DFT results

crystal, space group, system, theory, remark, result, observed
Cd6SnS3Se4, "Cm, no. 8", on the lattice of Pb6SnS3Se4, HSE, -, theoretical E_gap 1.35 eV, -
RaCr2Bi2, I4/mmm, +1% biaxial strain in the (110) plane, EV93, -, magnetic moment 0.00 μB/atom, -
CuMn2InS4, I-42m, on the lattice of CuMn2InSe4, HSE, -, theoretical Eg^dir 2.031 eV; harmonic average of the effective mass of holes over crystal directions 1.546 m_e; largest atomic spin magnetic moment 4.577 μB, -
half-Heusler TiPtGe, F-43m, -0.75% uniaxial strain along [110], r²SCAN, -, "harmonic average of the effective mass of holes over crystal directions 0.637 m_e; energy relative to the unstrained structure 0.573 meV/atom; σ (uniaxial, tension positive) -1.388 GPa", -
PtCdIn, P4/nmm, -, HSE, -, electronic density of states near the Fermi level (within about 0.2 eV) 0.407 states/eV per atom, -
BaNiF6, "R-3m, no. 166", +3% biaxial strain in the (0001) plane, AM05, doubtful, conduction-band effective mass 2.42 m_e, -
PtNi5, "P-62m, no. 189", -, EAM (force field), without LO-TO splitting, highest Γ-point phonon frequency 304 cm^-1, -
ScMnSn, "Pnma, no. 62", -, MVS, -, magnetic moment 0.00 μB/atom, -
Li2GeTe3, Cm, Cm order, AK13, doubtful, harmonic average of the effective mass of holes over crystal directions 0.754 m_e, -
Ta2Al3, I4/mmm, -, r²SCAN, -, E_f -0.17 eV per atom, "Ta2Al3 (phase not stated): formation enthalpy = -94.6 kJ/mol (298 K, Knudsen effusion mass spectrometry)"
cinnabar-type HgSe, P3221, +2.4% shear strain between [11-20] and [1-100], HSE06+D3(BJ), -, theoretical Eg^dir 1.500 eV; harmonic average of the effective mass of holes over crystal directions 0.829 m_e; median photon energy hν for optical transitions 4.244 eV, "unstrained HgSe (F-43m): band gap = 0.0 eV (zero-gap material); unstrained HgSe (zinc blende, F-43m): hole mass = 0.78 m_e (single value)"
B20 CrSi, -, +3% biaxial strain in the (110) plane, GGA-PBEsol, -, atomic volume 12.2 Å³/atom, unstrained CrSi (P213): volume = 12.33 Å³/atom (diffraction)
PdNiCuSb, "Pmmm, no. 47", -, SevenNet-0 (machine-learned potential), -, E_f -0.19 eV per atom, -
MgSc4Ag2Zn, "R-3m, no. 166", -, r2SCAN+D3(BJ), -, theoretical E_gap 0.00 eV, -
Mg2AuCu3, R-3m, -, PET-OMat-S (machine-learned potential), -, atomic volume 15.6 Å³/atom, -
Sn2ZnO3, P21/m, -, HLE16, -, harmonic average of the effective mass of holes over crystal directions 0.983 m_e, -
WTi2Ge2Si4, "C2/m, no. 12", -, PET-MAD-S 1.6 (machine-learned potential), without LO-TO splitting, highest Γ-point phonon frequency 354 cm^-1, -
MgRhF6, "R-3, no. 148", -, HSE, -, magnetic moment 0.12 μB/atom, -
Y4SeTe5, C2/m, -, MACE-MPA-0 (machine-learned potential), -, G_Hill 18.33 GPa; aggregate Young's modulus Y (VRH) 45.38 GPa; Voigt-Reuss-Hill Poisson ratio ν_VRH 0.238; longitudinal wave velocity of the polycrystalline aggregate 3.213 km/s; transverse wave speed cT in a polycrystalline solid 1.884 km/s; Debye temperature from elastic constants 191.1 K, -
Ta4SeS11, "Pm, no. 6", -1% biaxial strain in the (010) plane, r2SCAN+D3(BJ), -, atomic volume 18.5 Å³/atom, -
Ba2HfO4, "I4/mmm, no. 139", +1% biaxial strain in the (110) plane, HSE06@PBE, -, theoretical E_gap 4.98 eV, -
TaHg3, "P-6m2, no. 187", on the lattice of TaAu3, HSE, -, electronic density of states near the Fermi level (within about 0.2 eV) 0.399 states/eV per atom; mean magnitude of the group velocity on the Fermi surface 6.074 10⁵ m/s; G_Hill 65.68 GPa; aggregate Young's modulus Y (VRH) 179.2 GPa; elastic stiffness coefficient c11 304.8 GPa; elastic stiffness coefficient c12 191.9 GPa, -
Fe2PtNi9, "Cmmm, no. 65", +3% uniaxial strain along [001], GGA-PBEsol, -, magnetic moment 0.95 μB/atom, -
PdPtNi6, "P-6m2, no. 187", spins alternating (0001) planes, BLYP, -, magnetic moment 0.02 μB/atom, -
NaAg3HfTe4, "P-43m, no. 215", -, AM05, -, theoretical Eg^dir 2.108 eV, -
Pb2Zn2SSe3, "Cm, no. 8", -, GGA-PBEsol, -, a-axis length 13.63 angstrom; lattice parameter b 3.827 angstrom; c-axis lattice parameter 7.106 angstrom; mass density 7.329 g/cc; average nearest-neighbor distance ⟨dNN⟩ 2.606 angstrom; cell angle beta (conventional cell) 95.75 °, -
CaGaAlSe2TeS, "P1, no. 1", -, GW (G0W0@r2SCAN), -, theoretical E_gap 3.50 eV, -
HfNbGaC, "P-6m2, no. 187", -, r²SCAN, -, elastic stiffness coefficient c33 279.8 GPa; elastic stiffness coefficient c44 128.5 GPa; Voigt-Reuss-Hill Poisson ratio ν_VRH 0.235; longitudinal wave velocity of the polycrystalline aggregate 5.754 km/s; transverse wave speed cT in a polycrystalline solid 3.385 km/s; Debye temperature from elastic constants 451.0 K, -
CrSbF6, "R-3, no. 148", on the lattice of MoSbF6, PBEsol+DMFT, -, largest paramagnetic-state d-shell local moment at long times 2.960 μB; maximum short-time (τ = 0) d-shell moment 3.044 μB, -
HfZrTaSe6, "Cm, no. 8", on the lattice of HfZrTaS6, optB88-vdW, -, electronic density of states near the Fermi level (within about 0.2 eV) 0.321 states/eV per atom, -
La2AgAuO4, "P-1, no. 2", -, r²SCAN, -, harmonic average of the effective mass of holes over crystal directions 0.851 m_e, -
Co3Pt2Pd2Ni, "P-4m2, no. 115", -, r²SCAN, -, electronic density of states near the Fermi level (within about 0.2 eV) 0.895 states/eV per atom; spin polarisation near the Fermi level -67.57 %; largest atomic spin magnetic moment 2.191 μB, -